{"formula": "RuIr3 (11-20)", "sg": "R-3m, rhombohedral", "case": "6.7 Å thin film", "xc": "r2SCAN", "surface energy [J/m²]": 3.10}
{"formula": "CaFeTaO5", "sg": "C2/c, monoclinic", "xc": "r2SCAN", "largest spin moment on one atom [μB]": 3.983, "median energy of the optical transitions [eV]": 6.772}
{"formula": "Ir (iridium)", "sg": "R-3m, rhombohedral", "xc": "PET-OMat-S (machine-learned potential)", "volume [Å³ per atom]": 14.6, "observed": "Ir (Fm-3m): volume 14.15 Å³/atom (diffraction)"}
{"formula": "ordered Hg0.5Mg0.5Te (11-20)", "sg": "R3m, rhombohedral", "case": "4.6 Å thin film", "xc": "WC", "ionization energy [eV]": 5.54}
{"formula": "Ti5CuNi2", "sg": "I4/mmm, tetragonal", "xc": "r2SCAN", "remark": "doubtful: the cell and its end members may not have kept one structure", "energy of mixing from Ti5Ni3 and Ti5Cu3 in the Im-3m structure [meV/atom]": 4.862}
{"formula": "MoTe2 (molybdenum ditelluride)", "sg": "P-6m2, hexagonal", "case": "free-standing 2D crystal, 3L", "xc": "r2SCAN+rVV10", "remark": "doubtful", "electron affinity [eV]": 4.00, "observed": "MoTe2 (P63/mmc): electron affinity 4.14 eV (film, 5.6 nm, UPS valence edge combined with the Tauc gap)"}
{"formula": "Ga2S5", "sg": "C2/m", "xc": "r2SCAN+D3(BJ)", "bulk modulus [GPa]": 25}
{"formula": "Cu2HgSiS4", "sg": "Pmn21, orthorhombic", "case": "vanadium substituting for Si, 1-in-4 replacement", "xc": "r2SCAN", "remark": "doubtful", "computed widest gap near the Fermi level [eV]": 0.335}
{"formula": "RbCaBrI2", "sg": "P21/m, monoclinic", "case": "Se substituting for Br (Se_{Br}), 1-in-6 replacement", "xc": "LDA", "net spin moment of the cell [μB]": 1, "largest spin moment on one atom [μB]": 0.804}
{"formula": "Y3Ag2Al7", "sg": "R-3m, rhombohedral", "case": "Zr substituting for Y (Zr_{Y}) (20-fold site), 8.33% Zr doping", "xc": "r2SCAN", "density of states within about 0.4 eV of the Fermi level [states/eV per atom]": 0.331}
{"formula": "L21 TiPd2Sn", "case": "Ag substituting for Pd (Ag_{Pd}), 1-in-16 replacement", "xc": "PBEsol", "density of states within about 0.4 eV of the Fermi level [states/eV per atom]": 0.661}
{"formula": "CrCoP", "sg": "Pnma, orthorhombic", "case": "Te substituting for P (Te_{P}), 1-in-8 replacement", "xc": "r2SCAN", "remark": "doubtful: it includes the strain energy of another functional's geometry", "substitution energy [eV]": 2.83}
{"formula": "Ga2AlN3", "sg": "P-4m2, tetragonal", "case": "neutral Ga vacancy defect (Vac_{Ga}) (site 2 of 3), periodic cell with 48 atoms", "xc": "PBEsol", "net spin moment of the cell [μB]": 1, "largest spin moment on one atom [μB]": 0.195}
{"formula": "Cs2KRhF6", "sg": "Fm-3m", "xc": "HSE06", "computed smallest direct gap [eV]": 4.664}
{"formula": "NiWO4", "sg": "P2/c", "xc": "PBEsol", "lattice constant a [Å]": 4.532, "lattice constant b [Å]": 5.625, "lattice constant c [Å]": 4.907, "observed": "a = 4.599, c = 4.907 Å (monoclinic wolframite, diffraction, on the paper's own axes)"}
{"formula": "TiGeN2O", "sg": "Cc", "case": "Ga substituting for Ge, 1 in 6", "xc": "DD-RSH-CAM", "computed widest gap near the Fermi level [eV]": 3.191, "computed gap between filled and empty levels [eV]": 1.703, "net spin moment of the cell [μB]": 1, "largest spin moment on one atom [μB]": 0.646}
{"formula": "CsCuS", "sg": "Cmcm, orthorhombic", "xc": "HSE06", "electron effective mass [electron masses]": 0.44}
{"formula": "HfNiGe (0 1 0)", "sg": "Pnma, orthorhombic", "case": "3.8 Å thin film", "xc": "r2SCAN", "mean distance to the nearest neighbour [Å]": 2.474, "distance between the film's outermost nuclei [Å]": 2.519, "shortest distance between two atoms [Å]": 2.463}
{"formula": "ZrPt8", "sg": "I4/mmm", "case": "(110) surface, 11.9 Å film", "xc": "PBEsol", "work function [eV]": 5.47}
{"formula": "Y2SiS", "sg": "I41/amd, tetragonal", "case": "Cl substituting for S (Cl_{S}), 25% Cl doping", "xc": "WC", "density of states within about 0.4 eV of the Fermi level [states/eV per atom]": 0.216}
{"formula": "Ta2Nb2Ir", "sg": "Fmmm, orthorhombic", "xc": "r2SCAN", "density of states within about 0.4 eV of the Fermi level [states/eV per atom]": 0.637}
{"formula": "BaMgS2O8", "sg": "R-3, rhombohedral", "xc": "PBEsol", "mean electronic relative permittivity": 2.791, "long-wavelength refractive index (mean over directions)": 1.671, "birefringence (extraordinary less ordinary index)": -0.034}
{"formula": "La3Y2Au3", "sg": "Immm", "case": "(001) surface, 10.9 Å film", "xc": "HSE06", "density of states within about 0.2 eV of the Fermi level [states/eV per atom]": 1.042}
{"formula": "Nb4AlC2", "sg": "Cmcm, orthorhombic", "case": "Ge substituting for Al (Ge_{Al}), 1-in-4 replacement", "xc": "PBEsol", "remark": "doubtful: it relaxed to a cell whose proportions differ from the given one's by over 8%", "density of states within about 0.4 eV of the Fermi level [states/eV per atom]": 0.423}